Calculated properties

[DFT (LDA)] molybdenum diselenide, nanosheet (remark: without LO-TO splitting): highest optical phonon frequency at Γ = 359 cm⁻¹
[DFT (LDA)] Cd5ZnSe6 (R3): average electron effective mass = 0.03 m0
[revPBE] Ga7P4As3 (R3): directionally averaged hole effective mass (harmonic mean) = 0.172 m0
[DFT-PBEsol] AlGaIn2N4 (Cm), (001) in-plane biaxial strain of +1.6%: volume per atom = 13.3 Å³/atom
[DFT-PBE] Sn4GeSTe4 (R3m), +3% (11-20) biaxial strain, out-of-plane dimension fixed: strain energy = 10.63 meV per atom, average in-plane stress (tensile positive) = 1.749 GPa
[SevenNet-l3i5 (machine-learned potential)] AlYO3 (P3m1): volume per atom = 12.6 Å³/atom; vs experiment: AlYO3 (P63/mmc): volume = 12.34 Å³/atom (diffraction)
[DFT-PBEsol] NiHfGe (F-43m): mass per unit volume = 10.64 g cm⁻³, nearest-neighbor distance averaged over all atoms = 2.504 Å, a = 5.783 Å, Hf-site bond length averaged over the 4 nearest neighbours = 2.504 Å
[DFT-PBE] PdCo (P-6m2), at the lattice parameters of CoFe: average DOS within approximately ±0.2 eV of the Fermi level = 0.785 states/eV per atom, Fermi-surface average of vF = 4.091 10⁵ m/s, electron spin polarization in an energy window around EF = -68.27 %, maximum spin magnetic moment on a single atom = 1.683 μB, direction-averaged Drude plasma frequency = 7.077 eV, ab-plane unscreened plasma frequency = 7.404 eV; vs experiment: unstrained Co0.5Pd0.5 (alloy, Fm-3m): ordered moment = 1.97 μB (for Co, magnetic diffuse neutron scattering)
[DFT-r2SCAN] CaVSi (P4/nmm) (remark: doubtful: it includes the strain energy of another functional's geometry): formation enthalpy = -0.38 eV/atom
[DFT-PBEsol] NbZr2HfO8 (R-3m): formation enthalpy = -3.27 eV/atom
[DFT-PBE] Al2FeLa3O9 (P4/mmm): volume per atom = 11.2 Å³/atom
[PET-OMAD-S (machine-learned potential)] HfSiC2 (P63mc) (remark: without LO-TO splitting): highest optical phonon frequency at Γ = 830 cm⁻¹